DFT results

At the r2SCAN level, Y2N3 (P-3m1) shows a lowest zone-center optical phonon frequency (negative if imaginary) of 92.30 cm-1.
At the PBEsol level, monoclinic OsRuRh8 (P2/m, #10) (-1% biaxial strain in the (100) plane) (remark: doubtful: the average over energy may be far from the value at the Fermi level itself, and can even change the other way) shows a density of states within about 0.2 eV of the Fermi energy of 1.125 states/eV per atom.
At the r2SCAN level, hexagonal Sn4AlC2Se (P-6m2, #187) shows a density of states within about 0.2 eV of the Fermi energy of 0.291 states/eV per atom.
According to PET-OMAD-S (machine-learned potential), monoclinic Pb7SnS6Se2 (C2/m, #12) (-1.5% biaxial strain in the (100) plane) has an E_strain of 2.085 meV/atom and an average in-plane normal stress (+ tensile, − compressive) of -0.846 GPa.
At the r2SCAN level, cubic Tl2SnI6 (Fm-3m, #225) shows a ρ of 5.736 g/cm3, an average nearest-neighbor distance of 3.124 Å, a lattice constant a of 11.43 Å and an average distance from the I site to the atoms in its nearest-neighbour shell of 2.862 Å.
At the GAM level, monoclinic K2Li2HfS4 (C2/m, #12) (+2.25% shear strain between [010] and [001]) (remark: doubtful) shows an electron band mass of 0.61 m₀.
At the r2SCAN level, trigonal In5BAs4Sb2 (P3m1, #156) shows a ΔE_f of -0.1 eV per atom.
At the r2SCAN level, Au6Al (R-3) (remark: doubtful) shows a refractive index n (λ = 589 nm) of 1.239.
According to r²SCAN+D3(BJ), C22F14 (C2/m) has a theoretical bandgap of 2.3 eV. Experimentally, C22F14 (P21/c) has a band gap of 2.5 eV (film, 10 nm).
According to r²SCAN+D3(BJ), triclinic C10H5FN2 (P-1, #2) (at 1.5 GPa) has a volume per atom of 10 A^3/atom. As measured, C10H5FN2 (P-1) at ambient pressure has a volume of 11.77 Å³/atom (293 K, diffraction).
At the PBEsol level, rhombohedral Mg2Co3Ga (R-3m, #166) shows a volume per atom of 13 A^3/atom.
According to PET-MAD-S 1.6 (machine-learned potential), rhombohedral Zn2Hg2S3Te (R3m, #160) has a volume per atom of 25 A^3/atom.
At the r2SCAN level, cubic CuAl2O4 (Fd-3m, #227) (at 9 GPa) shows a lattice constant a of 7.966 Å, a ρ of 4.771 g/cm3, an average nearest-neighbor distance of 1.890 Å, a minimum first-shell distance around O of 1.886 Å, a maximum distance from O to its first-shell neighbors of 1.919 Å and a volumetric strain of -3.882 %. As measured, CuAl2O4 (cubic spinel, Fd-3m) at ambient pressure has a = 8.086 Å (298 K). As measured, CuAl2O4 (spinel, Fd-3m) at ambient pressure has a density of 4.55 g/cm³ (X-ray density).
According to PBEsol, Ca2HfGeO6 (I4/m) has a ΔE_f of -2.9 eV per atom.
According to r²SCAN+rVV10, C3H6CrN2O6 (P21/m) (at 1 GPa) (remark: without LO-TO splitting) has a highest optical phonon frequency at Γ of 3639 cm-1.
At the HSE06 level, rhombohedral Hf3In2 (R-3m, #166) (at 2 GPa) shows a density of states within about 0.2 eV of the Fermi energy of 0.612 states/eV per atom.
At the LDA level, AuCu5 (Pmmn) (+1.5% uniaxial strain along [001]) shows a density of states within about 0.4 eV of the Fermi energy of 0.290 states/eV per atom.
According to r2SCAN, monoclinic Hf3Sn5C4S2O2 (Pm, #6) has a theoretical bandgap of 0.0 eV.
At the HSE06 level, cubic Sr6Ga2O (Fm-3m, #225) shows a ΔE_f of -0.7 eV per atom.
According to v2-sregTM, orthorhombic NiCuAg (Imma, #74) (at 4.5 GPa) has a density of states within about 0.2 eV of the Fermi energy of 0.695 states/eV per atom.
According to PBEsol0, trigonal Ga4Al4Te3SeS4 (P3m1, #156) (-1.5% uniaxial strain along [11-20]) has a theoretical direct band gap of 2.193 eV.
According to PBEsol, monoclinic KInPo (P21/m, #11) has a volume per atom of 38 A^3/atom.
According to rSCAN, a nanosheet of ZrS2 has an ionization energy of 6.9 eV.
At the PET-OMat-S (machine-learned potential) level, Nb2CrMn3Ni6 (C2/m) shows a G_VRH of 82.45 GPa, an E_Hill of 209.2 GPa, a ν_VRH of 0.269, a speed of sound (longitudinal, polycrystalline) of 5.557 km s⁻¹, a shear sound speed (polycrystalline) of 3.125 km s⁻¹ and an elastic Debye temperature θ_D of 447.6 K.
At the PET-OMat-S (machine-learned potential) level, trigonal NiAg4Al5 (P3m1, #156) shows a volume per atom of 16 A^3/atom.
At the PET-OMat-S (machine-learned potential) level, tetragonal Co5Ga4Al (P4/mmm, #123) shows an elastic tensor component C44 of 108.6 GPa, a ν_VRH of 0.330, a speed of sound (longitudinal, polycrystalline) of 5.568 km s⁻¹, a shear sound speed (polycrystalline) of 2.808 km s⁻¹ and an elastic Debye temperature θ_D of 410.5 K.
At the GFN1-xTB (tight binding) level, trigonal GaB5P6 (P3m1, #156) (+3% biaxial strain in the (10-10) plane, other dimensions held) shows a density of states within about 0.4 eV of the Fermi energy of 0.114 states/eV per atom, an E_strain of 24.86 meV/atom and an average in-plane normal stress (+ tensile, − compressive) of 8.860 GPa.
At the HSE06 level, rhombohedral ZrIrNiSn (R3m, #160) (+1.2% uniaxial strain along [11-20]) shows a theoretical bandgap of 0.0 eV.
At the PBEsol level, MgSiO3 post-perovskite (Cmcm, #63) (+2.4% uniaxial strain along [100], other dimensions held) (remark: doubtful) shows a m_h* (harmonic average over directions) of 1.556 m₀.
At the GLLB-SC level, orthorhombic Ba3SSe2 (Immm, #71) (+3% shear strain between [001] and [100]) shows a theoretical direct band gap of 4.220 eV.
At the r2SCAN level, Al3S4 (P-43m) shows a ΔE_f of -1.0 eV per atom.
According to rVV10, trigonal Mo2Ti2S3Te5 (P3m1, #156) has a volume per atom of 24 A^3/atom.